DFT results

Mg2Co2Si3 (space group C2/m) by r2SCAN => formation energy per atom -0.32 eV atom⁻¹
ZrNi2Sn (space group P63/mmc) by SCAN (remark: doubtful: it includes the strain energy of another functional's geometry) => formation energy per atom -0.60 eV atom⁻¹
delafossite ScCuO2 (space group R-3m), under biaxial strain of +1.5% in the (0001) plane by GW (G0W0 from r2SCAN) => theoretical min. direct gap 3.449 eV; vs experimental value: unstrained ScCuO2 (3-layer polytype, R-3m): optical gap 3.88 eV (powder, UV-vis absorption spectra)
C2Br3N (space group P21/c), at p = 1.5 GPa by LDA (remark: doubtful) => harmonic average of the effective mass of holes over crystal directions 2.662 m_e